Calculated properties

## full-Heusler AlCo2Cr
DFT (r2SCAN) results
calculated density: 7.19 g/cm3
cohesive energy: 4.33 eV atom⁻¹
electronic DOS g(E_F): 0.534 per eV per atom

## trigonal KPtSr2YZn3 (P3m1)
DFT (r2SCAN) results
shear modulus: 7 GPa
tensile modulus: 19 GPa

## monoclinic As2Te3 (arsenic telluride) (P21/c)
r2SCAN+D4 results
formation energy from the elements: 0.02 eV atom⁻¹
experiment: As2Te3 (C2/m): formation enthalpy -37.656 kJ/mol (298.15 K)

## NaHf4AlSb2N2 (P63/mmc)
r2SCAN+rVV10 results
bulk modulus B: 107 GPa

## hexagonal N3Pa2Zr (P63/mmc)
DFT (r2SCAN) results
shear modulus: 119 GPa
tensile modulus: 305 GPa

## SrZr3N4 (R-3m), (01-18) surface
DFT (r2SCAN) results
vacuum work function: 1.78 eV

## La8Ti7IrNb7MoO48 (P1), start: r²SCAN
GW (G₀W₀@r2SCAN) results
computed E_gap: 2.06 eV

## monoclinic Mg2N4SbSc (P2/c)
r2SCAN+rVV10 results
bulk modulus B: 183 GPa

## Na4Al3Ge3O14H (Cc), no spin
DFT (r2SCAN) results
calculated density: 2.84 g/cm3
cohesive energy: 4.94 eV atom⁻¹

## hexagonal Mo5N6 (P63/mcm)
DFT (r2SCAN) results
calculated density: 8.16 g/cm3
energy above the convex hull of competing phases: 122 meV atom⁻¹
cohesive energy: 5.64 eV atom⁻¹
electronic DOS g(E_F): 0.05 per eV per atom

## monoclinic GaLiN4Sr2Zn2 (Cm)
DFT (r2SCAN) results
magnetic moment per atom: 0.00 μB per atom

## monoclinic Hf10InLa6S20Se6 (C2/m)
DFT (r2SCAN) results
formation energy from the elements: -1.96 eV atom⁻¹

## orthorhombic N8W7 (Cmmm)
DFT (r2SCAN) results
shear modulus: 188 GPa
tensile modulus: 475 GPa

## KPt3In5Ga (P-3m1)
r2SCAN+rVV10 results
formation energy from the elements: -0.50 eV atom⁻¹

## trigonal Al2Cd2Hf8N5 (P3m1)
DFT-PBEsol results
calculated density: 11.59 g/cm3
energy above the convex hull of competing phases: 11 meV atom⁻¹
electronic DOS g(E_F): 0.34 per eV per atom

## tetragonal Ni3Pt2Rh (P4/mmm)
DFT (r2SCAN) results
shear modulus: 103 GPa
tensile modulus: 269 GPa

## LiSc6RhBr12 (R-3)
DFT (r2SCAN) results
volume: 27.0 Å³ per atom

## orthorhombic AuNa3O2 (Ibam)
DFT (r2SCAN) results
clamped-ion permittivity ε_∞ computed with the r2SCAN functional: 4.04

## monoclinic FMoNaO3 (P21/m)
DFT (r2SCAN) results
calculated density: 3.83 g/cm3
energy above the convex hull of competing phases: -5 meV atom⁻¹
cohesive energy: 5.07 eV atom⁻¹

## ZrCoBi2 (P3m1)
DFT (r2SCAN) results
formation energy from the elements: -0.15 eV atom⁻¹

## tetragonal ZnAl2S4 (zinc thioaluminate) (I-4)
DFT (r2SCAN) results
self-trapping energy of the hole polaron: 0.32 eV
hole polaron level above the VBM: 1.13 eV

## SrFe2Ge2 (C2/m)
DFT (r2SCAN) results
shear modulus: 48 GPa
tensile modulus: 116 GPa

## trigonal BaHf6N9Rb (P312)
DFT (r2SCAN) results
magnetic moment per atom: 0.00 μB per atom

## monoclinic B2MgO5Sr (C2/c)
a hybrid's calculation of manganese's light (HSE06 ΔSCF on r2SCAN+U's structure, scaled to measurement) results
E_em(Mn²⁺): 1.81 eV